Cu2ZnSnTe2Se2 [C2] | r2SCAN | volume: 25.8 Å³ per atom
SrCaAl2Si2N6 [P1] | r2SCAN | volume: 12.0 Å³ per atom
CoPd5 [Cmmm] | r2SCAN | volume: 14.5 Å³ per atom
BeO [F-43m] | r2SCAN | volume: 6.8 Å³ per atom [lab value: BeO (P63mc): volume = 6.90 Å³/atom (diffraction)]